First-principles data

| crystal | space group | case | measured | method | remark | magnetization M [Bohr magnetons per atom] |
|---|---|---|---|---|---|---|
| Fe-Pt-Cu-Ni compound Fe₄Pt₃CuNi | Cm, #8 | - | - | GGA-PBEsol | - | 1.42 |
| holmium thallium selenide (HoTlSe₂) | R3̄m, #166 | (112̄0) surface plane, d_slab = 4.1 Å | - | GGA-PBEsol | - | 1.00 |
| europium platinum germanide (EuPtGe₃) | I4mm, #107 | - | saturation moment per atom = 1.3 μB (BaNiSn3-type tetragonal, single crystal, in a saturating field, 1.85 K, magnetisation) | PBEsol+SOC | - | 1.34 |
| CsCl-type ZrCo | - | (1 1 0) surface plane, d_slab = 11.1 Å | - | r²SCAN | not the ground state | 0.32 |
| Tb-Ti-Ga compound TbTi₂Ga₄ | I4/mmm, #139 | (1 0 1) surface plane, d_slab = 4.2 Å | - | r²SCAN | - | 1.23 |
| Mn-Ni compound MnNi₂ | - | (001)-cut slab, t_film ≈ 11 Å, surface ∥ parent {100}_cubic, outermost Mn → Co | - | BEEF-vdW | - | 1.32 |
| Sc-Ti-Co compound ScTiCo₂ | P4/mmm, #123 | (1 1 0) surface plane, d_slab = 8.4 Å | - | r²SCAN | doubtful | 0.20 |
| manganese iron germanide (Mn₂FeGe) | F4̄3m, #216 | (1 1 0) surface plane, d_slab = 4.0 Å | - | HISS | - | 2.76 |
| barium manganese rhodium phosphide (BaMnRhP₂) | I4̄m2, #119 | (1 0 0) surface plane, d_slab = 5.9 Å | - | SOGGA | - | 0.43 |
| Cu3Co2Pt4 | C2/m | - | - | GGA-PBEsol | - | 0.53 |
| Co-Zn compound Co₃Zn | P6̄m2, #187 | (112̄0) surface plane, d_slab = 6.3 Å | - | HSE | doubtful: the cells may be in different spin or electronic states, so their differences needn't come from the stated change | 1.41 |
| cobalt nickel boride (Co₅Ni₇B₄) | P1, #1 | - | - | r²SCAN | - | 0.60 |